BaMnO<sub>3</sub> (Pm-3m) by DFT-r2SCAN => magnetic moment 0.0 μB per atom
CsHg<sub>4</sub>Cl<sub>5</sub> (Immm) by r2SCAN+rVV10 => magnetic moment 0.0 μB per atom
MgIrSb (F-43m) by DFT-PBE => magnetic moment 0.0 μB per atom
GeHCl<sub>3</sub> (Pnma) by r2SCAN+D4 => magnetic moment 0.0 μB per atom
CrMn<sub>2</sub>C (Pnma) by DFT-PBE => magnetic moment 0.0 μB per atom
MgNiF<sub>5</sub> (P-1) by r2SCAN+U => magnetic moment 0.1 μB per atom
Mn<sub>2</sub>VO<sub>4</sub> (C2/c) by r2SCAN+U => magnetic moment 0.0 μB per atom
Sc2MgZnSi2 (Immm) by DFT-r2SCAN => magnetic moment 0.0 μB per atom
Li<sub>3</sub>ScO<sub>3</sub> (Cm) by DFT-r2SCAN => magnetic moment 0.0 μB per atom
MgCoGa<sub>2</sub> (C2/m) by DFT-r2SCAN => magnetic moment 0.0 μB per atom
CsTi<sub>4</sub>Hg<sub>4</sub> (Cmmm) by DFT-r2SCAN => magnetic moment 0.0 μB per atom
Ba2TmBiO6 (C2/m) by DFT-PBE (remark: 4f moments left out) => magnetic moment 0.0 μB per atom
RuBe (Pm-3m) by DFT-PBE => magnetic moment 0.0 μB per atom
Co2HoGe2 (I4/mmm) by DFT-PBE (remark: 4f moments left out) => magnetic moment 0.0 μB per atom; vs experiment: saturation moment per atom 1.78 μB (in a saturating field, along c, 1.85 K, SQUID magnetization isotherm up to 70 kOe)
Y<sub>2</sub>AsO<sub>2</sub> (P-3m1) by DFT-r2SCAN => magnetic moment 0.0 μB per atom
NpNiB4 (I4/mmm) by DFT-r2SCAN (remark: the magnetic order is undecided) => magnetic moment 0.6 μB per atom
NdIrSi<sub>3</sub> (I4mm) by DFT-r2SCAN (remark: 4f moments left out) => magnetic moment 0.0 μB per atom
TlCuP<sub>2</sub>S<sub>6</sub> (R3) by r2SCAN+rVV10 => magnetic moment 0.0 μB per atom
Mn<sub>2</sub>Ni<sub>4</sub>InSn (P4/mmm) by DFT-r2SCAN => magnetic moment 1.1 μB per atom
BiCu2O4 (I41/a) by DFT-PBE => magnetic moment 0.1 μB per atom
Rb<sub>2</sub>MgZnBr<sub>6</sub> (P4/m) by DFT-r2SCAN => magnetic moment 0.0 μB per atom
KSrCrF<sub>6</sub> (I-4) by r2SCAN+U (remark: the magnetic order is undecided) => magnetic moment 0.3 μB per atom
Gd<sub>4</sub>Ni<sub>4</sub>Si<sub>7</sub> (Cmcm) by DFT-r2SCAN (remark: the magnetic order is undecided) => magnetic moment 0.0 μB per atom
Ra2YNbO6 (Fm-3m) by DFT-r2SCAN => magnetic moment 0.0 μB per atom